## Lu5TlWO12 (P1)
r2SCAN meta-GGA results
static dielectric constant κ: 22

## tetragonal Mg2SeTe (I-42d), at 1.5 GPa
DFT-LDA results
calculated E_g^dir: 2.262 eV

## MoF3 (C2/m)
r2SCAN+rVV10 results
unit cell dimension a: 4.564 Å
lattice parameter b: 7.903 Å
lattice parameter c: 5.312 Å
volumetric mass density: 5.540 g/cm³
avg. NN distance r_NN: 2.035 Å
conventional unit cell angle β: 106.8 deg
lab value: MoF3 (R-3c): density 4.64 g/cm³

## trigonal RbAgPtF6 (P312)
r2SCAN meta-GGA results
remark: doubtful
electron effective mass m*: 5.20 m_e

## tetragonal BaLa2Cd (P4mm)
PET-MAD-S 1.6 (machine-learned potential) results
atomic volume: 37 Å³/atom

## HfCuGa (P-6m2), on the lattice of HfAuGa
HSE06 hybrid DFT results
remark: doubtful: it relaxed to a cell whose proportions differ from the given one's by over 8%
calculated band gap E_g: 0.0 eV

## MgHf2C (R-3m)
DFT (PBEsol) results
remark: doubtful
unscreened plasma energy in the basal plane: 3.791 eV

## cubic Ru4Cu3NiP4 (P-43m)
DFT (PBEsol) results
lowest ω_opt(Γ) (< 0 if imaginary): 108.2 cm-1

## KCo2P2 (I4/mmm)
WC results
calculated band gap E_g: 0.0 eV

## LuBi2O4Cl (P4/mmm)
HSE06 hybrid DFT results
volumetric mass density: 8.743 g/cm³
avg. NN distance r_NN: 2.374 Å
unit cell dimension a: 3.827 Å
lattice parameter c: 8.978 Å
avg. NN distance at the Bi site (4 neighbors): 2.212 Å
lab value: a = 3.823, c = 8.856 Å (powder X-ray diffraction)

## Hf3ZrAu4Al4 (Imm2)
MACE-MPA-0 (machine-learned potential) results
atomic volume: 18 Å³/atom

## Zn5S2SeTe2 (I-4m2)
DFT (PBEsol) results
Θ_D (elastic): 270.9 K